Simulation summary

Formula, Space group, Case, Theory, Calculated min. direct gap [eV], experiment
rhombohedral germanium telluride, -, -, GW (G₀W₀@PBE), 0.509, -
Ba2 Hf1 O4, #139, -, HSE06@PBE, 5.187, -
Hf1 O6 Pb2 Ti1, #25, +0.8% biaxial strain in the (001) plane, MS2, 2.610, -
Bi4 S3 Te3, -, "ultrathin sheet, +1% uniaxial strain in its plane, at right angles to a shortest lattice vector", GLLB-SC, 2.073, -
BeBrCl, Pbam, -3% uniaxial strain along [001], GW (G₀W₀@PBE), 8.450, -
cadmium sulfide (CdS), #186, +0.75% uniaxial strain along [0001], HSE06@PBE, 2.051, "unstrained CdS (sphalerite, F-43m): band gap 2.42 eV (298 K)"
Hf2 O8 Ti1 Zr1, #8, at 8 GPa, rSCAN, 3.701, -
Al2 Lu1 O6 Y1, #164, +0.8% biaxial strain in the (0001) plane, r2SCAN meta-GGA, 4.543, -
trigonal K3NaCr2O8, -, -, HSE06 hybrid DFT, 4.425, -
Pb1 S1 Se1 Sn1, #38, at 6 GPa, WC, 0.447, -
magnesium oxide (MgO), #216, -, GW (G₀W₀@PBE), 5.775, "MgO (rock salt, Fm-3m): band gap 7.83 eV"
Al3 In2 N8 Y3, #8, "-2.4% biaxial strain in the (001) plane, other dimensions held", DFT (PBEsol), 1.154, -
Cl1 Cu1 Te2, -, ultrathin sheet, WC, 1.132, -
Al4 As1 P3, #215, -, PBE+D3(BJ), 1.355, -
Au1 In1 S3, #9, "+1.5% biaxial strain in the (001) plane, other dimensions held", HSE06@PBE, 2.429, -
magnesium metagermanate (MgGeO3), #155, +0.8% biaxial strain in the (11-20) plane, r2SCAN meta-GGA, 3.736, "unstrained MgGeO3 (Pbca): optical gap 5.68 eV (polycrystal, 295 K, diffuse reflectance)"
Br3 Cs1 Cu2, #63, at 3 GPa, HSEsol, 3.062, "Br3 Cs1 Cu2 (Cmcm) at ambient pressure: optical gap 3.89 eV (powder, photoluminescence excitation peak at room temperature)"
Mg1 O2 Sn1, #99, at 4 GPa, PBE0@PBE, 3.078, -
Ag1 Al1 S1 Se1, #160, +3% biaxial strain in the (0001) plane, HSEsol, 0.163, -
HfZrO4, P-4m2, +3% biaxial strain in the (100) plane, GW (G₀W₀@PBE), 5.900, -
sulfur (S), #152, -, GW (G₀W₀@PBEsol), 3.302, -
Ga1 In1 S2, -, "ultrathin sheet, on the lattice of InGaSe2", DFT (PBE), 1.223, -
Ge1 O8 Si2 Sn1, #65, at 20 GPa, PBE+D3(BJ), 3.482, -
Sn3SiC4, P-43m, -, GW (G₀W₀@PBE), 2.280, -